DFT results

We ran GGA-PBEsol on B1 RbF (remark: without LO-TO splitting) and found that its top zone-centre optical mode is 150 1/cm. As measured, it has a highest zone-centre phonon of 156 cm⁻¹ (far-infrared reflection).
We ran HSE on L12-ordered CoNi3 and found that its formation energy per atom is -0.15 eV per atom.
When the potassium magnesium bismuth chloride KMgBiCl6 (No. 149) (at a pressure of 3 GPa) is calculated with HSE06+BSE, the exciton binding energy (lowest direct state) is 0.960 eV, the lowest bright exciton energy is 4.078 eV and the index of refraction at 589 nm (excitons included) is 2.030.
When Pd6SbTe2 (No. 107) is calculated with HSE, the V/N is 19.0 Å^3/atom.
When TiAgGe2 (P4/nmm) (on the lattice of HfAgGe2) is calculated with HSE, the incompressibility is 79 GPa.
When the titanium cobalt germanide TiCo4Ge3 (No. 139) is calculated with GGA-PBEsol, the V/N is 11.9 Å^3/atom.
When cubic PbHfO3 is calculated with r2SCAN50, the V/N is 13.6 Å^3/atom. Experiment gives PbHfO3 (Pbam) a volume of 14.10 Å³/atom (100 K, diffraction).
When the Pt-Cu compound PtCu6 (No. 148) (keeping the NiCu6 lattice) is calculated with PET-OMat-S (machine-learned potential), the incompressibility is 221 GPa.